DFT results

monoclinic Zr3ON in C2/m, no. 12, spin-orbit: if heavy; anisotropic Eliashberg theory in r2SCAN; r2SCAN superconducting critical temperature from the anisotropic Eliashberg equations with any spin–orbit coupling (SOC) correction applied: 4.4 K
orthorhombic Sc4SbS2 in Cmcm, no. 63; DFT (r2SCAN); spectral width of the hyperbolic region: 0.00 eV; chroma in the L*a*b* color space: 12; CIE L*: 72; redness (a*): 0.00; CIELAB b*: 12; lowest principal plasma energy: 1.79 eV
tetragonal Ag4Mg2Sr in I4/mmm, no. 139; DFT (r2SCAN); bulk modulus B_0: 57 GPa
YAB (YAl3B4O12); hybrid DFT (HSE06); calculated E_g (direct): 7.44 eV; vs measured: optical gap 7.29 eV (vacuum-ultraviolet transmission cutoff)
monoclinic SnZnCu2Te2S2 in C2, no. 5; r2SCAN+rVV10; mass per unit volume: 5.56 g cm⁻³; energy above the lowest-energy combination of other phases: 58 meV atom⁻¹; cohesive energy E_c: 3.45 eV atom⁻¹
Y2Zr2N3 in C2/m; linear response in r2SCAN; electron-phonon interaction constant λ: 0.39
chalcopyrite SnMgAs2; DFT (r2SCAN); maximum directional lattice thermal conductivity at 300 K from the Boltzmann transport equation with r2SCAN: 14.44 W/mK
Hg2GeSiAs4 in I-4; r2SCAN+rVV10; G: 33 GPa; E-modulus: 84 GPa
PdPS in Pbcn; DFT (r2SCAN); ε_elec from r2SCAN: 12.14
tetragonal YOF(201) surface; DFT (r2SCAN); specific surface energy: 0.97 J/m2
orthorhombic SnNi2Y2 in Immm, no. 71; DFT (r2SCAN); volume per atom: 19.8 Å³ per atom
Sr3Nb5O15 in P4/mbm, (110) surface; DFT (r2SCAN); specific surface energy: 1.10 J/m2
orthorhombic Zr2Se2S in Fddd, no. 70; Meep, on r2SCAN+rVV10; wire-grid PER at 365 nm: 13.2 dB; transmittance of the wire-grid polariser at a wavelength of 365 nm: 73 %
rhombohedral Ho4BS3 in R-3m, no. 166; DFT-LDA; volume per atom: 19.0 Å³ per atom
Ag3SbSe2S2 in C2; r2SCAN+rVV10; calculated bandgap: 0.52 eV
Ca3GaN3 in P63/m; DFT (r2SCAN); mass per unit volume: 3.44 g cm⁻³; energy above the lowest-energy combination of other phases: -8 meV atom⁻¹; cohesive energy E_c: 4.32 eV atom⁻¹